Calculated properties

compound & space group & system & theory & average volume per atom [A^3/atom] & experiment \\
\hline
CaGa$_2$Sb$_2$ & R-3m, No. 166 & - & PET-OMat-S (machine-learned potential) & 28.9 & - \\
PTaO$_4$ & Cmmm, No. 65 & - & r²SCAN & 9.5 & - \\
Nb$_3$WC$_2$ & Cm, No. 8 & - & GGA-PBEsol & 13.4 & - \\
ordered Si$_{0.5}$Ge$_{0.25}$Sn$_{0.25}$ & Pmm2, No. 25 & +1% axial strain in the [001] direction & PET-OMAD-S (machine-learned potential) & 24.0 & - \\
Zr$_3$Si$_3$N$_8$ & P-6, No. 174 & - & MACE-MPA-0+D3(BJ) (machine-learned potential) & 13.1 & - \\
BeBrCl & Ima2, No. 46 & -2% axial strain in the [001] direction & PET-OMat-S+D3(BJ) (machine-learned potential) & 24.1 & - \\
SnSi$_2$O$_6$ & C2, No. 5 & pressure: 8 GPa & AM05 & 11.5 & - \\
In$_2$GaAsSb$_2$ & P3m1, No. 156 & pressure: 4.5 GPa & PET-OMat-S+D3(BJ) (machine-learned potential) & 28.5 & - \\
Ga3N2Sb & P3m1 & - & GGA-PBEsol & 16.1 & - \\
NiAs-type PtBi & - & - & revTPSS & 22.6 & volume = 22.13 Å³/atom (diffraction) \\
PbSrTi2O6 & P4mm & +1.5% uniaxial strain along [110] & PET-OMat-S (machine-learned potential) & 12.7 & - \\
GaAl$_5$P$_3$As$_3$ & P3m1, No. 156 & - & PBEsol+D3(BJ) & 21.2 & - \\
B$_3$PSb$_2$ & P3m1, No. 156 & - & r²SCAN & 15.9 & - \\
KScSn$_2$O$_6$ & Amm2, No. 38 & - & GGA-PBE & 13.8 & - \\
Ba$_2$LaNbO$_6$ & C2/m, No. 12 & biaxial ε$_∥$ = +1%, (100) plane & PET-MAD-S 1.6 (machine-learned potential) & 16.4 & unstrained Ba2LaNbO6 (C2/m): volume = 15.61 Å³/atom (300 K, diffraction) \\
double perovskite MgBa$_2$TeO$_6$ & - & - & LAK & 13.7 & - \\
VWO$_5$ & Pmn2$_1$, No. 31 & biaxial ε$_∥$ = -1.2%, (001) plane & GGA-PBEsol & 12.5 & - \\
TiV$_3$O$_8$ & P2/m, No. 10 & biaxial ε$_∥$ = -0.75%, (001) plane & CHGNet 0.3.0 (machine-learned potential) & 10.4 & - \\
Rb2NaVO4 & P21/m & - & PBE+U & 18.8 & - \\
In2Ga8As5Sb5 & Cm & - & GGA-PBEsol & 26.7 & - \\
rocksalt NaH & - & biaxial ε$_∥$ = -1.5%, (001) plane & GGA-PBE & 13.4 & unstrained NaH (Fm-3m): volume = 14.53 Å³/atom (diffraction) \\
ordered Hf$_{0.5}$Zr$_{0.5}$O$_2$ & P-4m2, No. 115 & - & PET-OMat-S+D3(BJ) (machine-learned potential) & 11.2 & - \\
Sr2CaF6 & Immm & - & SevenNet-l3i5 (machine-learned potential) & 15.8 & - \\
NbP & P-6m2, No. 187 & biaxial ε$_∥$ = -2.25%, (10-10) plane & optB88-vdW & 15.9 & - \\
SiO$_2$ & Ima2, No. 46 & pressure: 4 GPa & PET-OMAD-S (machine-learned potential) & 15.9 & SiO2 (P3221) at ambient pressure: volume = 12.56 Å³/atom (298 K, diffraction) \\
ordered Ga$_{0.5}$Al$_{0.5}$P & R3m, No. 160 & biaxial ε$_∥$ = +1%, (11-20) plane & GGA-PBE & 21.2 & - \\
HfTaTiN3 & Imm2 & - & GGA-PBE & 10.8 & - \\
BaCd$_2$P$_2$ & P-3m1, No. 164 & pressure: 6 GPa & GGA-PBEsol & 22.7 & - \\
InBAsSb & P3m1, No. 156 & - & GGA-PBE & 23.7 & - \\
stannite Cu$_2$CdSnSe$_4$ & I-42m, No. 121 & - & GGA-PBEsol & 24.1 & volume = 24.26 Å³/atom (diffraction) \\
LiSbS$_2$ & R-3m, No. 166 & - & GGA-PBEsol & 19.8 & - \\
NbVN$_2$ & P-6m2, No. 187 & - & PET-OMat-S (machine-learned potential) & 9.9 & - \\